According to r2SCAN, NaAsCO (R-3, #148) has a computed lowest direct band-gap energy E_dir of 1.850 eV.

According to HSE06, BeHg3S4 (I-42m, #121) has a computed lowest direct band-gap energy E_dir of 1.413 eV.

At the HSE06 level, CsRbCaClI3 (Imm2, #44) shows a computed lowest direct band-gap energy E_dir of 4.996 eV.

According to HSE06, Pb3ZnSeTe3 (Cm, #8) (constrained to the Cd3ZnSeTe3 lattice) has a computed lowest direct band-gap energy E_dir of 0.737 eV.

When Al0.6Ga0.4N (alloy, wurtzite, P63mc) is measured, the band gap is 4.72 eV (film, 295 K, optical transmission). At the PBEsol level, Ga2Al3N5 (Imm2, #44) (P = 15 GPa) shows a computed lowest direct band-gap energy E_dir of 3.333 eV.

At the HSE06 level, Al3PSb2 (I-4m2, #119) (biaxially strained by +1% in the (110) plane, cell otherwise fixed) shows a computed lowest direct band-gap energy E_dir of 1.437 eV.

According to v2-sregTM, MgPb2I6 (C2/m) (-1.5% uniaxial strain along [010]) has a computed lowest direct band-gap energy E_dir of 2.876 eV.

At the HISS level, Ge3Si3C2 (Pmm2, #25) shows a computed lowest direct band-gap energy E_dir of 0.728 eV.

At the HSE06 level, LaYCN2O2 (P3m1, #156) (P = 15 GPa) shows a computed lowest direct band-gap energy E_dir of 5.343 eV.

At the LDA level, LaTlO3 (P63/mmc, #194) (constrained to the LaInO3 lattice) shows a computed lowest direct band-gap energy E_dir of 1.682 eV.

According to HSE06, Sr2Mg3O5 (Immm) (-0.8% uniaxial strain along [001]) has a computed lowest direct band-gap energy E_dir of 3.346 eV, an E(ε) − E(0) of 0.516 meV per atom and a uniaxial stress (tension positive) of -1.620 GPa.

At the HSE12s level, Ge5SiN8 (F-43m, #216) ((111)-plane biaxial strain: -0.75%) shows a computed lowest direct band-gap energy E_dir of 3.470 eV.

According to HSE12s, Sr2AlO3H (I4mm, #107) (P = 12 GPa) has a computed lowest direct band-gap energy E_dir of 6.246 eV.

At the GW (G₀W₀@r2SCAN) level, GeSi4 (I-4m2, #119) (P = 1.5 GPa) shows a computed lowest direct band-gap energy E_dir of 1.122 eV.

At the HSE06+D3(BJ) level, SnHfS4 (R3m, #160) shows a computed lowest direct band-gap energy E_dir of 1.424 eV and a harmonic average of the effective mass of holes over crystal directions of 0.514 m_e.

At the PBEsol level, RbLi2As (R-3m, #166) (constrained to the RbLi2Sb lattice) shows a computed lowest direct band-gap energy E_dir of 0.398 eV.

At the r2SCAN+D3(BJ) level, HfSnPt2Se8 (P2/m, #10) (-1.2% uniaxial deformation along [100]) shows a computed lowest direct band-gap energy E_dir of 1.049 eV.

According to r2SCAN, In2HfCl2Br4 (C2/m) has a computed lowest direct band-gap energy E_dir of 3.143 eV.

According to r2SCAN, Mg2Zn3Se4Te (Imm2, #44) (P = 8 GPa) has a computed lowest direct band-gap energy E_dir of 2.269 eV.

At the LDA+SOC level, NaMgAs (P4/nmm, #129) shows a computed lowest direct band-gap energy E_dir of 0.819 eV.

When Sr2CaMoO6 (P21/c) is measured, the optical gap is 2.7 eV (at room temperature, from the onset of optical absorption). According to HISS, Sr2CaMoO6 (C2/m) has a computed lowest direct band-gap energy E_dir of 4.511 eV, a shear modulus (VRH average) of 55.59 GPa, a Hill-averaged Young's modulus of 146.0 GPa, a polycrystalline Poisson's ratio ν (Hill average) of 0.314, an aggregate compressional wave velocity VP of 6.415 km/s and a polycrystalline shear wave velocity of 3.343 km/s.

According to HISS, CaGeO3 perovskite (Pnma, #62) (+1% uniaxial deformation along [001]) has a computed lowest direct band-gap energy E_dir of 4.814 eV.

According to LDA, Mg3ZnO4 (Pmm2, #25) (P = 8 GPa) has a computed lowest direct band-gap energy E_dir of 3.142 eV.

In the lab, unstrained SrTa2O6 (orthorhombic, Pnma) shows a band gap of 4.4 eV. At the HSE06 level, SrTa2O6 (C2/m, #12) ([100]–[010] shear strain: +1.2%) shows a computed lowest direct band-gap energy E_dir of 5.832 eV, an E(ε) − E(0) of 0.324 meV per atom and a shear stress component of 0.589 GPa.